DFT results

We ran r2SCAN on AgTeF6 [Fm-3m, no. 225] and found that its near-Fermi-level density of states (DOS, window half-width ≈ 0.4 eV) is 0.166 states/eV per atom.
We ran r2SCAN on an Au2BaSi(110) slab [I41/amd, no. 141] (5.6 Å film) and found that its γ_surf is 0.71 J m-2.
We ran LDA on Cu substituting for Si (site 2 of 3) in orthorhombic BaSi2 [Pnma] (1 in 16) and found that its calculated largest eigenvalue gap in the neighborhood of the Fermi level is 0.206 eV and its calculated HOMO-LUMO energy gap ΔEHL is 0.000 eV. In experiments on undoped BaSi2 (Pnma), the band gap is 1.24 eV (diffuse reflectance).
We ran HSE06 on RhCo2NiAl4 [R-3m] and found that its E_f is -0.83 eV atom⁻¹.
We ran SCAN+rVV10 on a W dopant on a Mg site (W_Mg) in wurtzite MgTe [P63mc, no. 186] (1 in 36) and found that its total spin moment ms of the cell is 4 μ_B and its highest spin moment of any atom is 2.628 μ_B.
When the (110) surface of Ti3Mo [Imma] (6.8 Å film) is calculated with PBEsol, the workfunction is 4.52 eV.
We ran HSE06 on Ga4In4As3Sb5 [Cm, no. 8] and found that its E_f is -0.27 eV atom⁻¹.
We ran LDA on the (010) surface of Hf2Se3 [C2/c] (5.6 Å film) and found that its workfunction is 4.15 eV.
When Cu4ZnCdGe2S2Se6 [Cm] is calculated with LDA (remark: doubtful: it includes the strain energy of another functional's geometry), the E_f is -0.35 eV atom⁻¹.
We ran M08-HX on Ga substituting for Zn in BeZnTe2 [I-42d] (1 in 8) (remark: doubtful) and found that its total spin moment ms of the cell is 0.500 μ_B and its highest spin moment of any atom is 0.152 μ_B.
When the (001) surface of RhBiSe [P213] (6.3 Å film) is calculated with PBEsol, the γ_surf is 0.76 J m-2.
We ran HSE06 on a Fr2Se3(110) slab [Cmc21, no. 36] (19.5 Å film) and found that its avg. NN distance rNN is 2.874 Å, its separation of the film's two opposite outermost atomic planes is 18.95 Å and its shortest interatomic distance d_min is 2.351 Å.